- AuSe3ThTl in Cmcm, orthorhombic: HSE06 calculated smallest direct gap 2.410 eV, median energy of optical transitions 4.952 eV
- Pb3O4 in P42/mbc, +2% biaxial strain in the (100) plane, other dimensions held: HSE06 calculated smallest direct gap 2.083 eV
- Na2NbS4V in P-6m2, hexagonal: HSE06 calculated smallest direct gap 0.512 eV
- CeCs2I6 in P-3m1, trigonal: PBEsol calculated smallest direct gap 0.786 eV
- C6HF5O in Cc, monoclinic: PBEsol0 calculated smallest direct gap 5.010 eV
- La4O12Ti3 in R-3, rhombohedral, ε_biax = -2% in the (11-20) plane: HSE06 calculated smallest direct gap 4.365 eV; vs expt.: unstrained La4O12Ti3 (R-3): band gap 3.95 eV (powder, diffuse reflectance onset)
- carbon diselenide in Pbcn, orthorhombic: DD-r2SCANH calculated smallest direct gap 4.266 eV
- SiTe4Zr in Cmc21, orthorhombic, pressure: 1.5 GPa: HSE06 calculated smallest direct gap 0.754 eV
- lead orthogermanate in I4/mmm, tetragonal, pressure: 16 GPa: r2SCANh calculated smallest direct gap 3.132 eV
- Cu3Lu3S5Se in P31m, trigonal: HSE06 calculated smallest direct gap 3.029 eV, hole effective mass mh* harmonically averaged over directions 0.951 m_e
- CdPb3Te4 in P-43m, cubic: HSE06 calculated smallest direct gap 1.313 eV
- Pb2S3Sn in Amm2, orthorhombic, uniaxial [001] strain of -1.5%: optPBE-vdW calculated smallest direct gap 0.837 eV
- delafossite copper aluminum oxide in R-3m, rhombohedral, uniaxial ε_[1-100] = +3%, ε⊥ = 0: HSE06 calculated smallest direct gap 4.018 eV, strain energy per atom 6.856 meV per atom
- IrPSi in Pmn21, orthorhombic, ε_biax = +0.75% in the (010) plane: mBEEF calculated smallest direct gap 0.803 eV
- HfO6SnSr2 in C2/m, monoclinic, pressure: 10 GPa: HSE06 calculated smallest direct gap 6.547 eV
- Cd5SSe5Zn in P3m1, trigonal, ε_biax = -3% in the (0001) plane: WC calculated smallest direct gap 0.485 eV